| Crystal | Space group | Case | Functional | Remark | ω_max(Γ) [cm⁻¹] | lab value |
|---|---|---|---|---|---|---|
| TiCu3 | P4/mmm | - | PBEsol | without LO-TO splitting | 268 | - |
| ZrS2 | R-3m | at 2 GPa | PET-OMAD-S+D3(BJ) (machine-learned potential) | without LO-TO splitting | 343 | ZrS2 (P-3m1) at ambient pressure: highest zone-centre phonon = 335 cm⁻¹ (Raman at room temperature) |
| TiMoSi2C4 | P3m1 | at a pressure of 8 GPa | PBEsol | without LO-TO splitting | 797 | - |
| Tl2Se | P-3m1 | - | PBEsol | without LO-TO splitting | 100 | - |
| Ag2HgGeS2Te2 | C2 | uniaxial strain ε = -3% along [010] | r2SCAN | without LO-TO splitting | 357 | - |
| CoMo3 | Immm | uniaxial strain ε = +1% along [001] | PBEsol | without LO-TO splitting | 263 | - |
| Pd4Se | P-421c | -2% biaxial strain in the (001) plane | PET-OMat-S (machine-learned potential) | without LO-TO splitting | 222 | - |
| CaPdAl6 | P4/mmm | (001) in-plane biaxial strain of -2.4%, no out-of-plane cell relaxation | HISS | without LO-TO splitting | 444 | - |
| MnFe2Al | Fm-3m | in the MnFe2Ga lattice | HSE06 | doubtful; without LO-TO splitting | 275 | - |
| Hf2Si | I4/mcm | uniaxial strain ε = -2% along [110] | r2SCAN | without LO-TO splitting | 362 | - |
| HfZrMoPt | P4mm | - | PBEsol | without LO-TO splitting | 223 | - |
| Ni3Zn3Si | R-3m | - | HSE06 | without LO-TO splitting | 305 | - |
| NbO | Pm-3m | - | PBEsol | without LO-TO splitting | 508 | - |
| LuScNb2O8 | Cm | in the LuAlNb2O8 lattice | HSE06 | without LO-TO splitting | 953 | - |
| Rh3Ga | Pm-3m | - | LDA | without LO-TO splitting | 234 | - |
| LiZn2AlS4 | I-42m | - | PBEsol | without LO-TO splitting | 434 | - |
| Ge4S3Se | P4/mmm | - | MACE-MPA-0 (machine-learned potential) | without LO-TO splitting | 222 | - |
| NbSnSSe3 | P3m1 | - | r2SCAN+D3(BJ) | without LO-TO splitting | 333 | - |
| VGeAs | I4mm | in the NbGeAs lattice | optB88-vdW | without LO-TO splitting | 200 | - |
| Ir2NiAg2 | R-3m | - | PET-OMat-S (machine-learned potential) | without LO-TO splitting | 222 | - |
| frohbergite (FeTe2) | - | - | PBEsol | without LO-TO splitting | 278 | - |
| Ba2SrMgZn2Se6 | C2/m | - | PBEsol | without LO-TO splitting | 239 | - |
| AlInGa2As3Sb | Amm2 | +3% biaxial strain in the (001) plane | PBEsol | without LO-TO splitting | 305 | - |
| LiSeSbS | Pm | in the LiSeAsS lattice | HSE06 | without LO-TO splitting | 360 | - |
| Ti2RuSi2 | Immm | - | PBEsol | without LO-TO splitting | 514 | - |
| Ga4Al3PAs6 | R3m | - | SevenNet-0 (machine-learned potential) | without LO-TO splitting | 355 | - |
| SnGe12Si3 | P3m1 | - | GFN1-xTB (tight binding) | without LO-TO splitting | 316 | - |
| Zn3HgW2O8 | P1 | uniaxial strain ε = -1.2% along [001] | PBEsol | without LO-TO splitting | 898 | - |
| In2NP | P3m1 | - | r2SCAN | without LO-TO splitting | 543 | - |
| Sc2CuGa3 | P3m1 | - | PBEsol | without LO-TO splitting | 266 | - |
| Sc3FeO | Pm-3m | - | PET-OMat-S (machine-learned potential) | without LO-TO splitting | 434 | - |
| Sn2Ge2STe3 | R3m | - | PET-OMat-S (machine-learned potential) | without LO-TO splitting | 211 | - |